Simulation summary

At the DFT (r2SCAN) level, monoclinic Ba2Ni2O5 (space group C2) shows a max. atomic moment of 1.04 μB, a saturation magnetisation μ_0M_s of 0.00 T and an E(lowest non-FM order) − E(FM) of -12 meV per magnetic atom.

According to r2SCANh, half-Heusler LiMgAs has a net magnetic moment μ of 0.00 μ_B/atom.

According to r2SCAN+U, monoclinic Sr9FeO10 (space group Cm) has a net magnetic moment μ of 0.00 μ_B/atom.

At the DFT (PBE) level, tetragonal LaScSi (space group I4/mmm) shows a max. atomic moment of 0.16 μB, a saturation magnetisation μ_0M_s of 0.00 T, an unsigned degree of spin polarisation at E_F of 0.0 % and an E(lowest non-FM order) − E(FM) of -1 meV per magnetic atom.

At the DFT (r2SCAN) level, BaCdPb (space group P-6m2) shows a D_calc of 6.94 g cm⁻³, a cohesive energy per atom of 2.54 eV atom⁻¹ and an electronic DOS g(E_F) of 0.31 per eV per atom.

According to DFT (PBE), ScVIr2 (space group I4/mmm) has a max. atomic moment of 1.08 μB, a saturation magnetisation μ_0M_s of 0.00 T, an unsigned degree of spin polarisation at E_F of 0.0 % and an E(lowest non-FM order) − E(FM) of -40 meV per magnetic atom.

According to r2SCAN+D4, monoclinic GaCl3 (space group C2/m) has a computed E_g^dir of 4.79 eV.

According to DFT (r2SCAN), rhombohedral PbMgTi2O6 (space group R-3) has a computed band gap of 3.24 eV.

According to HSE06+D3, TlTbP2Se6 (space group P21) (remark: 4f levels left out) has a computed band gap of 1.96 eV.

According to DFT (r2SCAN), orthorhombic MgIn2ZrN4 (space group Pmn2_1) has a net magnetic moment μ of 0.00 μ_B/atom.

According to DFT (r2SCAN), cubic NiCr2S4 (space group Fd-3m) has a max. atomic moment of 2.68 μB, a saturation magnetisation μ_0M_s of 0.40 T and an unsigned degree of spin polarisation at E_F of 95 %. Experiment gives NiCr2S4 (monoclinic, C2/m) an ordered moment of 2 μB (for Cr, neutron diffraction).

According to DFT (r2SCAN), Li2CaTe2 (space group P-3m1) has a net magnetic moment μ of 0.00 μ_B/atom.

At the DFT (r2SCAN) level, tetragonal Pt3Ga (space group I4/mcm) shows a mean atomic volume of 15.0 Å³ per atom. Experimentally, Pt3Ga (P4/mbm) has a volume of 14.76 Å³/atom (diffraction).

According to hybrid DFT (HSE06), Sr2Ag3Bi3S8 (space group R-3m) has a computed E_g^dir of 2.22 eV.

According to DFT (PBE), cubic Sr3SnN (space group Pm-3m) has a mean atomic volume of 29.1 Å³ per atom.

At the r2SCAN+rVV10 level, tetragonal TlRaO2Br (space group P4mm) shows an E_f of -1.61 eV atom⁻¹.

At the r2SCAN+rVV10 level, Rb2NiI4 (space group P4/mmm) shows a mean atomic volume of 43.4 Å³ per atom.

According to r2SCAN+rVV10, tetragonal CsNbN2 (space group I-42d) has a net magnetic moment μ of 0.00 μ_B/atom.

At the DFT (r2SCAN) level, rhombohedral ScAsO3 (space group R3m) shows a D_calc of 3.84 g cm⁻³ and a formation energy ΔE_cp relative to the most competing phases of 26 meV atom⁻¹.

According to DFT (r2SCAN), Cs2CrO4 (space group Cmc21) has an E_f of -2.13 eV atom⁻¹. As measured, Cs2CrO4 (Pnma) has a formation enthalpy of -341.57 kcal/mol (298 K).

At the r2SCAN+D4 level, triclinic Sb2(NH3)NHCl12 (space group P1) shows an E_f of -0.59 eV atom⁻¹.

At the DFT (r2SCAN) level, CrO(SeO3) (space group P21/m) shows an E_f of -1.38 eV atom⁻¹.

According to DFT (r2SCAN), trigonal YScNb2N4 (space group P-3m1) has a net magnetic moment μ of 0.00 μ_B/atom.

At the DFT (r2SCAN) level, orthorhombic Ca(HF2)2 (space group Fddd) shows a net magnetic moment μ of 0.00 μ_B/atom.